tetragonal CdSeSnTe (space group P4/mmm), constrained to the SnGeSeTe lattice by PBEsol → density of states N(E) averaged over approximately E_F ± 0.2 eV 0.228 states/eV per atom, average Fermi velocity 6.874 10⁵ m/s
Hf5Zr2C7 (space group C2/m), -3% biaxial strain in the (100) plane by MS2 → density of states N(E) averaged over approximately E_F ± 0.4 eV 0.136 states/eV per atom
trigonal CrMoN₂ (space group P3m1) by PBE (remark: doubtful) → atomic volume 9.2 Å^3/atom
trigonal CNNb₂ (space group P3m1), +2.4% strain applied along the [11̄00] axis by PBEsol → density of states N(E) averaged over approximately E_F ± 0.2 eV 0.661 states/eV per atom, average Fermi velocity 3.783 10⁵ m/s, ΔE vs. the undeformed cell 1.146 meV atom⁻¹, applied uniaxial stress (σ > 0 for tension) 1.360 GPa
monoclinic CN₇Zr₈ (space group C2/m), +2.4% strain applied along the [100] axis by PBE → density of states N(E) averaged over approximately E_F ± 0.4 eV 0.313 states/eV per atom, ΔE vs. the undeformed cell 7.247 meV atom⁻¹, applied uniaxial stress (σ > 0 for tension) 8.100 GPa
FIn₂Sb, two-dimensional structure by RPBE (remark: doubtful) → CBM depth below vacuum 3.36 eV
rhombohedral Pb₂S₄SeZn₃ (space group R3m) by LDA (remark: doubtful: it includes the strain energy of another functional's geometry) → enthalpy of formation -0.60 eV/atom
monoclinic ordered NiGe₀.₂₅Si₀.₇₅ (space group Pm) by GFN1-xTB (tight binding) (remark: doubtful: it relaxed to a cell whose proportions differ from the given one's by over 8%) → bulk modulus B 90 GPa
trigonal ordered In₀.₅Al₀.₅N (space group P3m1), under uniaxial strain of +2.25% in the [11̄00] direction, other dimensions fixed by PBEsol → electron band mass 0.14 mₑ
hexagonal CrMo₃N₄ (space group P6₃mc), pressurized to 5 GPa by PET-OMAD-S (machine-learned potential) → atomic volume 9.2 Å^3/atom
monoclinic AgCo₄ (space group C2), shear strain of +4.5% between the [100] and [010] directions by PBEsol → net magnetization 1.29 μB per atom
trigonal ordered Ge₀.₂₅Si₀.₇₅ (space group P3m1), -1% equibiaxial strain in (101̄0) by LDA → atomic volume 19.7 Å^3/atom
Ta3S4 (space group C2/m), +1% uniaxial strain along [100] by PBE → density of states N(E) averaged over approximately E_F ± 0.2 eV 0.407 states/eV per atom, ΔE vs. the undeformed cell 0.727 meV atom⁻¹, applied uniaxial stress (σ > 0 for tension) 1.364 GPa
SnSi4C (space group Cm), -0.75% biaxial strain in the (010) plane by PBE → ΔE vs. the undeformed cell 1.294 meV atom⁻¹, average in-plane stress (tensile positive) -1.427 GPa
hexagonal Cl₃La₂Mn₂N₃ (space group P6̄m2), constrained to the In₂Mn₂N₃Cl₃ lattice by HSE06 → net magnetization 0.72 μB per atom
Cu2TlSe2 (space group I4/mmm), on the lattice of Cu2TlTe2 by r²SCAN → mean nearest-neighbor separation 2.736 Å, ⟨d⟩ from the Se site to its 4 NNs 2.490 Å
monoclinic CuS₂Sb (space group C2/c) by r²SCAN (remark: doubtful: it includes the strain energy of another functional's geometry) → enthalpy of formation -0.30 eV/atom; vs measured: CuS2Sb (Pnma): formation enthalpy = -127 kJ/mol (at 298 K, by electromotive force measurements)
CeGdCuO4 (space group Cmcm) by MACE-MPA-0 (machine-learned potential) (remark: without LO-TO splitting) → highest-frequency Γ mode without LO–TO splitting 528 cm⁻¹
ZrSi2O6 (space group C2), +2% uniaxial strain along [100], other dimensions held by RPBE → directionally averaged hole effective mass (harmonic mean) 3.098 mₑ, ΔE vs. the undeformed cell 1.796 meV atom⁻¹, applied uniaxial stress (σ > 0 for tension) 1.790 GPa
MoWTe4, sheet, -1.5% biaxial strain in its plane by LDA (remark: without LO-TO splitting) → highest-frequency Γ mode without LO–TO splitting 294 cm⁻¹
monoclinic GeNi₆Pd₂Si₇ (space group Pm) by MACE-MPA-0 (machine-learned potential) (remark: without LO-TO splitting) → highest-frequency Γ mode without LO–TO splitting 370 cm⁻¹
monoclinic C₇Ta₄Ti₂W (space group Cm), -2.4% equibiaxial strain in (001), other strain components zero by PET-OMAD-S (machine-learned potential) → ΔE vs. the undeformed cell 26.75 meV atom⁻¹, average in-plane stress (tensile positive) -17.87 GPa
trigonal Al₃B₂N₆Y (space group P3m1) by PET-MAD-S 1.6 (machine-learned potential) (remark: doubtful: it relaxed to a cell whose proportions differ from the given one's by over 8%) → C11 393.2 GPa, C12 85.44 GPa, C13 21.34 GPa, C33 -52.75 GPa, C44 4.26 GPa
tetragonal O₆PbSnTi₂ (space group P4/mmm) by PBEsol → enthalpy of formation -2.36 eV/atom